Simulation summary

Within HSE, SnSSe [C2, #5] (C2-ordered) is found to have a theoretical bandgap energy of 2.46 eV. Measurements on SnSSe (alloy, P-3m1) find a band gap of 1.59 eV (nanostructure, diffuse reflectance).
rutile SnO2 [P42/mnm, #136] (+2% biaxial strain in (110), no Poisson relaxation) was studied in AM05, where its lowest optical-branch frequency at the BZ center (negative for an imaginary mode) equals 130.5 1/cm.
Within revPBE, MnFeNi2 [Pmmm, #47] (remark: doubtful: it includes the strain energy of another functional's geometry) is found to have a formation enthalpy of -0.03 eV/atom.
Cd2SeTe [R3m] (-2% biaxial strain in the (0001) plane) was studied in GGA-PBE, where its lowest optical-branch frequency at the BZ center (negative for an imaginary mode) equals 30.34 1/cm.
TiTaSi2 [Pmm2, #25] was studied in GGA-PBEsol, where its formation enthalpy equals -0.46 eV/atom.
Within GGA-PBEsol, Co5Pd3SiGe3 [P3m1] (on the lattice of Co5Ni3SiGe3) is found to have a D(E) averaged from about 0.4 eV below to about 0.4 eV above EF of 0.704 states/eV per atom, an electron spin polarization in an energy window around EF of -8.01 % and a largest atomic spin magnetic moment of 0.313 μ_B.
wurtzite AlAs [P63mc, #186] ([0001]–[11-20] shear strain: +4.5%) was studied in HSE06@PBE, where its theoretical minimum vertical band gap equals 2.418 eV. Experimentally, unstrained AlAs (cubic, F-43m) has a smallest direct gap of 2.95 eV.
Within SevenNet-l3i5 (machine-learned potential), Mg7Ti [P-6m2, #187] (+0.75% biaxial strain parallel to (0001)) is found to have an average volume per atom of 22.2 A^3/atom.
Cd2AsCl [P3m1, #156] (+1% biaxial strain parallel to (0001)) was studied in GGA-PBE, where its average volume per atom equals 31.4 A^3/atom.
Na2AuP [Cmcm, #63] was studied in GGA-PBE (remark: without LO-TO splitting), where its maximum zone-center phonon frequency (no LO-TO splitting) equals 331 1/cm.
Within GGA-PBE, In4TeSe2S [Fmm2, #42] (-2% biaxial strain parallel to (001)) is found to have a theoretical bandgap energy of 0.00 eV.
Rb3Mn2O4 [Cmcm, #63] was studied in PBE+U, where its largest atomic spin magnetic moment equals 3.680 μ_B.
cubic GeTiO3 was studied in SevenNet-l3i5 (machine-learned potential), where its longitudinal sound velocity vl (polycrystalline) equals 8.069 km s⁻¹, its shear sound speed (polycrystalline) equals 4.180 km s⁻¹ and its Debye temperature (elastic) equals 613.8 K.
In2Ga2AlSb5 [C222] was studied in GGA-PBEsol (remark: doubtful: it relaxed to a cell whose proportions differ from the given one's by over 8%), where its total-energy difference E − E(ordered C2) equals 0.346 meV per atom.
Within LDA, In3AlO6 [R3, #146] is found to have a formation enthalpy of -2.16 eV/atom.
Within GGA-PBEsol, PbSnHgS3 [I4mm, #107] is found to have an average volume per atom of 23.5 A^3/atom.
Within GGA-PBEsol, KLiZnS2 [I-4m2] is found to have a lowest optical-branch frequency at the BZ center (negative for an imaginary mode) of 81.83 1/cm, a one-third of the trace of the high-frequency dielectric tensor of 4.552, a long-wavelength refractive index n∞ averaged over polarisation directions of 2.134 and an optical anisotropy Δn (ne − no) of -0.169.
SnHfSi2O8 [Imm2] was studied in GGA-PBEsol, where its electron band mass equals 0.33 m0.
wurtzite ZnS (under uniaxial strain of +1% in the [0001] direction, other dimensions fixed) was studied in HSE06@PBE, where its theoretical bandgap energy equals 3.13 eV. As measured, unstrained ZnS (2H, P63mc) has a band gap of 3.91 eV (2 K, gap at Gamma).
Within GGA-PBEsol, Hg5S4Te [I-4m2, #119] (+3% biaxial strain in (100), no Poisson relaxation) is found to have a strain energy of 17.51 meV per atom and a mean in-plane normal stress in the tension-positive convention of 3.236 GPa.
Within SevenNet-0+D3(BJ) (machine-learned potential), Ga3AlO6 [Cm, #8] (under uniaxial strain of +2% in the [001] direction, other dimensions fixed) is found to have a strain energy of 3.922 meV per atom and a uniaxial tensile stress (negative in compression) of 5.958 GPa.
LiBiCl6 [R-3, #148] (+1% strain applied along the [0001] axis) was studied in GGA-PBE, where its average volume per atom equals 27.1 A^3/atom.
ZrGe2S2O4 [P1, #1] was studied in PBE+U, where its direction-averaged hole mass mh (harmonic mean) equals 1.797 m0.
Within r²SCAN, a two-dimensional structure of HfSe2 is found to have an electron band mass of 0.37 m0.
Within LAK, a sheet of ZrTiS6 (remark: doubtful) is found to have an E_vac − E_VBM of 6.19 eV.
Within r²SCAN, LaLuAl2O6 [I-42m, #121] (+3% biaxial strain in (001), no Poisson relaxation) is found to have a strain energy of 24.35 meV per atom and a mean in-plane normal stress in the tension-positive convention of 11.53 GPa.
simple cubic Sb was studied in SCAN (remark: doubtful), where its D(E) averaged from about 0.2 eV below to about 0.2 eV above EF equals 0.471 states/eV per atom.
Within LAK, fcc Mo is found to have a D(E) averaged from about 0.2 eV below to about 0.2 eV above EF of 1.272 states/eV per atom and an average Fermi velocity of 5.083 10⁵ m/s.
Within optB88-vdW, TaNi3Cu3Ga [Pmmm, #47] is found to have a formation enthalpy of -0.03 eV/atom.
Within GGA-PBE, Ge3Si5 [Cm, #8] (under uniaxial strain of +3% in the [100] direction, other dimensions fixed) is found to have a direction-averaged hole mass mh (harmonic mean) of 0.160 m0.
Within r²SCAN, Cd2ZnO3 [Imm2] (remark: doubtful: the gap is so narrow that the bands may be inverted) is found to have an electron band mass of 0.06 m0.
Within GGA-PBE, Sn3MoSe4Te4 [P3m1, #156] is found to have a D(E) averaged from about 0.4 eV below to about 0.4 eV above EF of 0.484 states/eV per atom.